AlSrSbTe$_{4}$ (Pnma) by r²SCAN → volume 38 Å³/atom
IrGa$_{2}$O$_{6}$ (P4$_{2}$/mnm) by r²SCAN → volume 10 Å³/atom
TaCoTe$_{2}$ (P3m1) by r²SCAN+rVV10 → volume 24 Å³/atom; vs experimental value: TaCoTe2 (P21/c): volume 22.21 Å³/atom (298 K, diffraction)
NbTiBa$_{2}$O$_{6}$ (Fm-3m) by GGA-PBE → volume 14 Å³/atom
TlMgScS3 (P2/m) by r²SCAN+rVV10 → volume 21 Å³/atom
BiCs$_{3}$F$_{6}$ (P2$_{1}$/c) by r²SCAN → volume 25 Å³/atom
BeB4 (Pnnm), no spin by GGA-PBE → volume 7 Å³/atom
Cs5GdO3Te (Cm) by GGA-PBE → volume 39 Å³/atom